How well do first-principles methods describe C5H11Cl2O3V (P-1)?

Volume
- calculated, r2SCAN+rVV10: 9.76 Å³/atom
- expt.: 10.75 Å³/atom (173 K, diffraction)